With DFT-HSE06, we obtain for rhombohedral AgBiO2 (R-3m, no. 166) a volume of 18 Å³ per atom.

Calculations on Ag2GaBO4 (I-4) (+0.75% biaxial strain in the (001) plane) with DFT-r2SCAN yield a volume of 11 Å³ per atom.

Experimentally, CO2 (Pa-3) has a volume of 14.82 Å³/atom (150 K, diffraction). Calculations on orthorhombic carbon dioxide (C2221, no. 20) with DFT-r2SCAN yield a volume of 8 Å³ per atom.

Calculations on tetragonal Ba2CuSr2 (P4/mmm, no. 123) with PET-OMat-S (machine-learned potential) yield a volume of 50 Å³ per atom.

Calculations on tetragonal AgI4LiNa2 (I-42m, no. 121) with DFT-r2SCAN yield a volume of 39 Å³ per atom.

Calculations on orthorhombic Cu2NiSc3 (Cmmm, no. 65) with DFT-HSE06 yield a volume of 17 Å³ per atom.

Calculations on tetragonal Ga3Ru2 (I4/mmm, no. 139) with DFT-HSE06 yield a volume of 14 Å³ per atom.

When AlZr3 (Pm-3m) is measured, the volume is 21.18 Å³/atom (diffraction). With WC, we obtain for hexagonal AlZr3 (P-6m2, no. 187) a volume of 21 Å³ per atom.

With DFT-r2SCAN, we obtain for orthorhombic C4NbTiW2 (Cmm2, no. 35) a volume of 11 Å³ per atom.

Calculations on PbCdSnS3 (P3m1) (+0.75% biaxial strain in the (0001) plane) with HISS yield a volume of 24 Å³ per atom.

With r2SCAN-L, we obtain for cubic AlCTi3 (Pm-3m, no. 221) (ε_[110] = +1.5%, uniaxial) a volume of 15 Å³ per atom.

Calculations on tetragonal LaPPt (I41md, no. 109) with PET-MAD-S 1.6 (machine-learned potential) yield a volume of 21 Å³ per atom.

Calculations on monoclinic AcAg2BS2Se2 (C2, no. 5) with DFT-HSE06 yield a volume of 22 Å³ per atom.

With MS-B86bl, we obtain for K2PbGeBr6 (R3) (at 3 GPa) a volume of 33 Å³ per atom.

With DFT-PBEsol, we obtain for WMoVC3 (P-6) a volume of 10 Å³ per atom.

Calculations on monoclinic ordered In0.5Ga0.5As0.25Sb0.25P0.5 (Pm, no. 6) with HISS yield a volume of 25 Å³ per atom.

With rVV10, we obtain for Ti2Se3Te (P-6m2) a volume of 24 Å³ per atom.

When Cu3N (Pm-3m) is measured, the volume is 13.87 Å³/atom (diffraction). With rev-vdW-DF2, we obtain for Cu3N (Pm-3m) a volume of 14 Å³ per atom.

Calculations on CsMg4Bi3 (P4/mmm) with rSCAN yield a volume of 34 Å³ per atom.

With DFT (LDA), we obtain for tetragonal ordered GeSe0.8Te0.2 (I4/mmm, no. 139) a volume of 22 Å³ per atom.

Calculations on rhombohedral AgO2Pd (R-3m, no. 166) with TM yield a volume of 13 Å³ per atom.

Calculations on In4NPAs2 (R3m) (-2% uniaxial strain along [1-100]) with SevenNet-0 (machine-learned potential) yield a volume of 25 Å³ per atom.

With DFT-HSE06, we obtain for rhombohedral Cu3Ir4 (R3, no. 146) a volume of 13 Å³ per atom.

With PET-OMAD-S (machine-learned potential), we obtain for Ti2WC2Si (P63mc) a volume of 12 Å³ per atom.

Calculations on triclinic Mo2W (P-1, no. 2) with DFT-r2SCAN yield a volume of 16 Å³ per atom.

With DFT-r2SCAN, we obtain for rhombohedral Be2SSe4Zn3 (R3m, no. 160) a volume of 20 Å³ per atom.

With PET-OMat-S (machine-learned potential), we obtain for CoPd3Ni8 (C2/m) a volume of 12 Å³ per atom.

Calculations on orthorhombic InLaY2 (Pmm2, no. 25) with DFT (LDA) yield a volume of 28 Å³ per atom.

With HISS, we obtain for trigonal ordered Ba0.5Sr0.5CuSi (P-3m1, no. 164) a volume of 24 Å³ per atom.

Calculations on rhombohedral ordered Cd0.25Zn0.75S0.75Se0.25 (R3m, no. 160) with PET-MAD-S 1.6 (machine-learned potential) yield a volume of 22 Å³ per atom.

In the lab, VSb2 (I4/mcm) shows a volume of 20.18 Å³/atom (293 K, diffraction). With DFT-r2SCAN, we obtain for tetragonal vanadium diantimonide (I4/mcm, no. 140) a volume of 20 Å³ per atom.

Calculations on rhombohedral ordered Ca2NCl0.5I0.5 (R-3m, no. 166) with DFT (LDA) yield a volume of 20 Å³ per atom.